{"formula": "Ca5Si2Sb", "sg": "I4/mcm", "xc": "r2SCAN meta-GGA", "mean Ca Bader volume [Å3]": 16.3, "mean Si Bader volume [Å3]": 38.9, "mean Sb Bader volume [Å3]": 56.5}
{"formula": "C14H14CoN2O4", "sg": "P-1", "xc": "r2SCAN+rVV10", "me* [m0]": 2.70}
{"formula": "NpLi2NaO4", "sg": "Cm", "xc": "r2SCAN meta-GGA", "energy offset ΔE to the next same-spin valence band [eV]": 0.49}
{"formula": "RhNiLaP2", "sg": "P4/nmm", "xc": "r2SCAN meta-GGA", "volume [Å^3/atom]": 16.0}
{"formula": "HgC4N2H4Cl2", "sg": "C2/m", "xc": "HSE06 hybrid DFT", "calculated bandgap [eV]": 3.50}
{"formula": "Cu3FeTi8", "sg": "P4/mmm", "xc": "r2SCAN meta-GGA", "(ρλ)_max (worst transport axis) [×10⁻¹⁶ Ω m²]": 39.3}
{"formula": "La3GeP", "sg": "Pmmn", "xc": "r2SCAN+rVV10", "net magnetization [Bohr magnetons per atom]": 0.14}
{"formula": "Cr5PbSe8", "sg": "C2/m", "xc": "r2SCAN meta-GGA", "number of 6s electrons per lead atom in filled states": 1.9, "normalized first moment of the occupied Pb 6s projected density of states about EF [eV]": -8.39, "number of 6p electrons per lead atom in filled states": 1.7, "number of 3d electrons per chromium atom in filled states": 4.8, "normalized first moment of the occupied Cr 3d projected density of states about EF [eV]": -2.86, "number of 4p electrons per selenium atom in filled states": 4.6}
{"formula": "In2Ba6NF", "sg": "Fm-3m", "xc": "r2SCAN+rVV10", "volume [Å^3/atom]": 34.0}
{"formula": "NpAlBa2S6", "sg": "Fm-3m", "xc": "r2SCAN meta-GGA", "unscreened Drude ħω_p [eV]": 1.38, "lowest volume plasmon energy Ep [eV]": 13.04, "solar absorptivity of the opaque material [%]": 76, "T_vis of a 10 nm film [%]": 65, "mean imaginary part of the interband dielectric function from 800 to 2500 nm": 4.5}
{"formula": "BiFeLa3", "sg": "R3m", "xc": "r2SCAN+rVV10", "average Bader charge of La [e]": 0.96, "average Bader charge of Fe [e]": -1.14, "average Bader charge of Bi [e]": -1.74}
{"formula": "TiV4Fe", "sg": "C2/m", "xc": "r2SCAN meta-GGA", "number of 3d electrons per titanium atom in filled states": 2.9, "normalized first moment of the occupied Ti 3d projected density of states about EF [eV]": -1.66, "number of 3d electrons per vanadium atom in filled states": 4.0, "normalized first moment of the occupied V 3d projected density of states about EF [eV]": -1.41, "number of 3d electrons per iron atom in filled states": 6.8, "normalized first moment of the occupied Fe 3d projected density of states about EF [eV]": -2.36}
{"formula": "PdCa6Sb2", "sg": "P-62m", "xc": "r2SCAN+rVV10", "volume scaling exponent of the magnetic moment": 0.63, "B [GPa]": 40.3}
{"formula": "Hf2TaZn6", "sg": "P6/mmm", "xc": "r2SCAN meta-GGA", "number of 5d electrons per hafnium atom in filled states": 3.7, "normalized first moment of the occupied Hf 5d projected density of states about EF [eV]": -2.07, "number of 5d electrons per tantalum atom in filled states": 4.6, "normalized first moment of the occupied Ta 5d projected density of states about EF [eV]": -1.95, "number of 3d electrons per zinc atom in filled states": 9.9, "normalized first moment of the occupied Zn 3d projected density of states about EF [eV]": -7.37}
{"formula": "lindgrenite (Cu3Mo2O10H2)", "xc": "r2SCAN+U", "number of 1s electrons per hydrogen atom in filled states": 0.3, "centroid of the occupied H 1s PDOS (E_VBM = 0) [eV]": -6.37}
{"formula": "Cu(NH3)2CO3", "sg": "P2_1/c", "xc": "HSE06 hybrid DFT", "calculated smallest valence-to-conduction band separation at the same k-point [eV]": 3.89}
{"formula": "EuMnO3", "sg": "Pnma", "xc": "r2SCAN+U", "mean Eu Bader volume [Å3]": 15.0, "mean Mn Bader volume [Å3]": 7.1, "mean O Bader volume [Å3]": 11.6}
{"formula": "Au2GeS3", "sg": "Cmc2_1", "xc": "r2SCAN+rVV10", "modulus of rigidity [GPa]": 12.5, "Young's modulus of elasticity [GPa]": 32.2, "Poisson's ratio": 0.29, "ρ_calc [g/cm^3]": 6.76, "B [GPa]": 20.6, "universal elastic anisotropy index": 3.3}
{"formula": "CaSO4", "sg": "I41/amd", "xc": "r2SCAN meta-GGA", "∂Eg/∂p [meV/GPa]": 82.0, "calculated band gap volume deformation potential [eV]": -6.38, "calculated volume deformation potential of the minimum direct band gap [eV]": -6.38, "B [GPa]": 77.8, "measured": "CaSO4 (Cmcm): bulk modulus 54.9 GPa (295 K, Voigt-Reuss-Hill average of measured elastic constants)"}
{"formula": "IrIn2O6", "sg": "Pnnm", "xc": "r2SCAN meta-GGA", "elastic tensor component C44 [GPa]": 60.8, "elastic tensor component C55 [GPa]": 43.8, "elastic tensor component C66 [GPa]": 47.8}
{"formula": "Cs3Ca2I7", "sg": "I4/mmm", "xc": "r2SCAN+rVV10", "principal component of the electric field gradient at the calcium site [×10²¹ V/m²]": -0.37, "Ca-site field-gradient asymmetry parameter": 0.00, "size of the Ca NMR quadrupolar coupling CQ [MHz]": 0.367, "highest ν_NQR(Ca) [MHz]": 0.079}
{"formula": "K3Ca(AsO4)2", "sg": "C2/m", "xc": "r2SCAN meta-GGA", "hole effective mass along the b axis [m0]": 2.5, "hole mass 3° off the a-axis [m0]": 2.6, "mh* (3° from c*) [m0]": 30}
{"formula": "Y5ScRh6", "sg": "Cmmm", "xc": "r2SCAN meta-GGA", "mean Y Bader volume [Å3]": 14.3, "mean Sc Bader volume [Å3]": 10.9, "mean Rh Bader volume [Å3]": 25.0}
{"formula": "PtGd2SrO5", "sg": "P4/mbm", "xc": "r2SCAN meta-GGA", "size of the Gd NMR quadrupolar coupling CQ [MHz]": 268, "highest ν_NQR(Gd) [MHz]": 138}